Computed values

MgCdZnO3 in R3m was studied in HSE06, where its theoretical minimum direct band gap equals 2.072 eV.
Within HSE06, Ca3S2BrCl in Cm is found to have a theoretical minimum direct band gap of 4.506 eV, an arithmetic mean of the Voigt and Reuss shear moduli of 19.32 GPa, an E<sub>VRH</sub> of 48.28 GPa, a Voigt-Reuss-Hill Poisson ratio ν<sub>VRH</sub> of 0.250, a polycrystalline P-wave velocity of 4.753 km s⁻¹ and a transverse sound velocity v<sub>t</sub> of the polycrystalline aggregate of 2.746 km s⁻¹.
Within r2SCAN, AsGa<sub>3</sub>N<sub>4</sub> in R3m (keeping the InGa<sub>3</sub>N<sub>4</sub> lattice) (remark: doubtful: the gap is so narrow that the bands may be crossed or inverted) is found to have a theoretical minimum direct band gap of 0.554 eV.
Experiment gives unstrained HfO2 (phase not stated) a smallest direct gap of 5.9 eV. Within HSE06, polar orthorhombic HfO<sub>2</sub> in Pca2<sub>1</sub> (ε_[001] = -3%, uniaxial) is found to have a theoretical minimum direct band gap of 6.307 eV.
Pb<sub>5</sub>ZnS<sub>6</sub> (lead zinc sulfide) in P-3m1 (keeping the Pb<sub>5</sub>CdS<sub>6</sub> lattice) was studied in HSE12, where its theoretical minimum direct band gap equals 1.115 eV.
Within TASK, Ga<sub>2</sub>InSe<sub>2</sub>Te in P3m1 (+2.4% (0001) biaxial strain) is found to have a theoretical minimum direct band gap of 0.598 eV.
When O2Te (alpha-O2Te (paratellurite), P41212) is measured, the smallest direct gap is 3.79 eV (powder, diffuse reflectance spectroscopy). O<sub>2</sub>Te in C2 was studied in HSE06, where its theoretical minimum direct band gap equals 4.003 eV.
Within AM05, BaCa<sub>3</sub>S<sub>4</sub> (barium calcium sulfide) in Cmmm (sheared by +3% between the [001] and [100] axes) is found to have a theoretical minimum direct band gap of 2.149 eV.
MgCd<sub>2</sub>S<sub>3</sub> (magnesium cadmium sulfide) in Immm was studied in HSE06, where its theoretical minimum direct band gap equals 1.700 eV.
Al<sub>2</sub>PSb in R3m was studied in MS-PBEl, where its theoretical minimum direct band gap equals 0.878 eV.
Within HSE06, MgBiO<sub>3</sub> (magnesium bismuth oxide) in R-3 (-1% (10-10) biaxial strain) is found to have a theoretical minimum direct band gap of 2.471 eV, a ΔE vs. the undeformed cell of 2.153 meV/atom and a half-trace of the in-plane stress tensor (compression negative) of -2.603 GPa.
Within HISS, GeO<sub>8</sub>Zr<sub>3</sub> in I-42m is found to have a theoretical minimum direct band gap of 6.848 eV.
GeO<sub>4</sub>Sn in I-4m2 (-1% (001) biaxial strain) was studied in r²SCAN0, where its theoretical minimum direct band gap equals 4.994 eV.
Mg<sub>2</sub>Se<sub>2</sub>Te<sub>3</sub>Zn<sub>3</sub> in R3m was studied in r²SCAN+D4, where its theoretical minimum direct band gap equals 1.453 eV.
Within HSE06+D3(BJ), FN<sub>3</sub>O<sub>2</sub>S in Cc is found to have a theoretical minimum direct band gap of 6.367 eV.
Within HISS, TiMnRhGe (titanium manganese rhodium germanide) in F-43m (-1.6% (001) biaxial strain) is found to have a theoretical minimum direct band gap of 1.984 eV, a ΔE vs. the undeformed cell of 9.586 meV/atom and a half-trace of the in-plane stress tensor (compression negative) of -7.571 GPa.
Y<sub>2</sub>ScAlN<sub>4</sub> (yttrium scandium aluminum nitride) in Pmmm was studied in M06-SX, where its theoretical minimum direct band gap equals 1.739 eV.
Measurements on MoTe2 (P63/mmc) find a smallest direct gap of 1.03 eV (room-temperature photoluminescence). Within B1WC, 3R-MoTe<sub>2</sub> is found to have a theoretical minimum direct band gap of 1.762 eV.
Within r2SCAN, HfS<sub>2</sub> (hafnium sulfide) in R-3m (at 1 gigapascals) is found to have a theoretical minimum direct band gap of 2.353 eV.
Within WC, CdPb<sub>3</sub>SSe<sub>3</sub> in R3m is found to have a theoretical minimum direct band gap of 0.460 eV.
In experiments on unstrained Bi2SeTe2 (kawazulite, rhombohedral tetradymite-type, R-3m), the band gap is 0.3 eV (single crystal, 295 K, infrared reflectance with Kramers-Kronig analysis). tetradymite-type Bi<sub>2</sub>SeTe<sub>2</sub> (sheared by +5.4% between the [11-20] and [1-100] axes) was studied in GW (G0W0@r²SCAN), where its theoretical minimum direct band gap equals 0.543 eV.
Within DSH, CaZrF6 in C2/m is found to have a theoretical minimum direct band gap of 14.05 eV.
As measured, TaNO (P21/c) has a smallest direct gap of 2.67 eV (powder, optical). Within mBJ, beta-TaNO in P21/c is found to have a theoretical minimum direct band gap of 3.265 eV.
Measurements on NO2SrTa (I4/mcm) find a band gap of 2.1 eV. NO<sub>2</sub>SrTa in Ima2 was studied in mTASK, where its theoretical minimum direct band gap equals 1.648 eV.